Computed values

We ran DFT-PBEsol on Sc3As2Bi (P-3m1) and found that its elastic constant C33 is 120.8 GPa, its elastic constant C44 is 60.48 GPa, its Poisson's ratio (Hill average) is 0.288, its longitudinal speed of sound in a polycrystal is 4.666 km/s, its transverse speed of sound in a polycrystal is 2.548 km/s and its elastic Debye temperature is 303.1 K.
We ran MACE-MPA-0 (machine-learned potential) on Nb2Ni4Al3Ge3 (I4/mmm) (at 10 GPa) (remark: without LO-TO splitting) and found that its highest zone-center phonon frequency is 344 cm-1.
We ran DFT-r2SCAN on V6PtZn (Pm-3) (remark: doubtful) and found that its electron-phonon coupling constant λ is 0.955 and its electrons' mean free path at 300 K is 1.255 nm.
When ZnAl6SnN8 (P-42m) is calculated with DFT-PBEsol, the shear modulus (Hill average) is 100.2 GPa, the Young's modulus (Hill average) is 254.8 GPa, the elastic constant C11 is 268.8 GPa, the elastic constant C12 is 147.7 GPa and the elastic constant C13 is 148.1 GPa.
We ran r²SCAN+SOC on half-Heusler ZrRhSb and found that its calculated band gap is 1.25 eV.
We ran r²SCAN-L on Cd2AsBr (I-42d) and found that its volume is 31.6 Å³/atom.
We ran DFT-r2SCAN on BaAgAuF6 (C2) (+2.25% shear strain between [001] and [010]) and found that its lowest optical phonon at the zone centre (negative if imaginary) is 55.17 cm⁻¹.
When LiAgAl2Se4 (I-42m) (+1.8% shear strain between [110] and [001]) is calculated with DFT-r2SCAN, the lowest optical phonon at the zone centre (negative if imaginary) is 56.30 cm⁻¹, the mean electronic relative permittivity is 5.278 and the long-wavelength refractive index (mean over directions) is 2.297.
We ran DFT (LDA) on ZnIn2Te2Se2 (C2) and found that its volume is 29.1 Å³/atom.
When MgAg2TiSe4 (I-4) (+0.75% shear strain between [110] and [001]) is calculated with DFT-r2SCAN, the calculated smallest direct gap is 1.691 eV.
When PbGaAlO4 (P4/nbm) is calculated with DFT-HSE06, the density is 5.897 g/cm³, the mean distance to the nearest neighbour is 1.917 Å, the lattice constant a is 6.371 Å, the lattice constant c is 5.105 Å and the mean distance from the O site to its 2 nearest neighbours is 1.823 Å.
When Cd3Hg3Se5Te (P3m1) (-1.5% biaxial strain in the (10-10) plane) is calculated with DFT-PBEsol (remark: without LO-TO splitting), the highest zone-center phonon frequency is 190 cm-1.
We ran DFT-r2SCAN on SrMoO4 (P21/m) and found that its formation energy is -2.69 eV/atom. In the lab, SrMoO4 (tetragonal, I41/a) shows a formation enthalpy of -1549.3 kJ/mol (298 K).
We ran PET-OMat-S (machine-learned potential) on LuAgSeTe (R-3m) (remark: without LO-TO splitting) and found that its highest zone-center phonon frequency is 176 cm-1.
We ran DFT-HSE06 on BeCd4Se3Te2 (Imm2) (at 1 GPa) and found that its volume is 28.1 Å³/atom.
We ran DFT-HSE06 on LuAlO3 (R3c) and found that its calculated band gap is 7.03 eV.
We ran r²SCAN+rVV10+SOC on Ge3Si4C7 (R3m) and found that its volume is 11.0 Å³/atom.
When PtNiGe2Si2 (R-3m) (+2.4% uniaxial strain along [0001]) is calculated with DFT-PBEsol, the calculated band gap is 0.00 eV.
When La2AlSi2 (Immm) is calculated with DFT-PBEsol, the volume is 22.7 Å³/atom.
We ran DFT-r2SCAN on Rh4Cu (I4/m) and found that its lattice constant a is 5.957 Å, its lattice constant c is 3.762 Å, its density is 11.82 g/cm³, its mean distance to the nearest neighbour is 2.648 Å and its mean distance from Cu to its 12 nearest neighbours is 2.661 Å.
We ran PBEsol+SOC on BaGa3Si (I4mm) and found that its density of states within about 0.2 eV of the Fermi level is 0.227 states/eV per atom.
When K2CdCl2Br2 (I4/mmm) is calculated with PET-OMat-S+D3(BJ) (machine-learned potential), the lowest optical phonon at the zone centre (negative if imaginary) is 33.72 cm⁻¹.
When PbTe (P63/mmc) (+1.2% biaxial strain in the (11-20) plane) is calculated with DFT-PBEsol (remark: without LO-TO splitting), the highest zone-center phonon frequency is 106 cm-1. Experimentally, unstrained PbTe (rock salt, Fm-3m) has a highest zone-centre phonon of 18 cm⁻¹ (5 K, optical spectroscopy).
When RuAsTe (P21/c) is calculated with PET-MAD-S 1.6 (machine-learned potential) (remark: without LO-TO splitting), the highest zone-center phonon frequency is 259 cm-1.